DFT results

We ran DFT-PBEsol on ZrTaGe2 (Pmm2) and found that its length of lattice vector a is 3.056 angstrom, its cell parameter along the b axis is 4.318 angstrom, its c-axis length is 5.356 angstrom, its crystallographic density Dx is 9.807 g/cc, its mean distance to the closest neighbouring atom is 2.775 angstrom and its shortest Ta–neighbor distance in the first coordination shell is 2.751 angstrom. When unstrained BiFeO3 (R3c) is measured, the density is 8.31 g/cm³ (polycrystal, pycnometer). When unstrained BiFeO3 (rhombohedrally distorted perovskite, R3c) is measured, a = 5.579, c = 13.869 Å (hexagonal setting, X-ray diffraction). We ran DFT-r2SCAN on rhombohedral BiFeO3 (R3c) (+2.25% biaxial strain in the (0001) plane) and found that its length of lattice vector a is 5.700 angstrom, its c-axis length is 13.66 angstrom, its crystallographic density Dx is 8.110 g/cc, its mean distance to the closest neighbouring atom is 2.023 angstrom, its shortest Bi–neighbor distance in the first coordination shell is 2.267 angstrom and its longest Bi bond length in the first coordination shell is 2.566 angstrom. We ran DFT (LDA) on TiHf2NbO8 (Cmm2, orthorhombic) and found that its length of lattice vector a is 6.650 angstrom, its cell parameter along the b axis is 6.697 angstrom, its c-axis length is 6.182 angstrom, its crystallographic density Dx is 7.548 g/cc and its mean distance to the closest neighbouring atom is 1.994 angstrom. We ran DFT-PBE on Ti2Ni2GeSi3 (Pm) and found that its length of lattice vector a is 5.911 angstrom, its cell parameter along the b axis is 2.904 angstrom, its c-axis length is 6.576 angstrom, its crystallographic density Dx is 5.442 g/cc, its mean distance to the closest neighbouring atom is 2.417 angstrom and its angle β between the conventional lattice vectors a and c is 90.42 deg.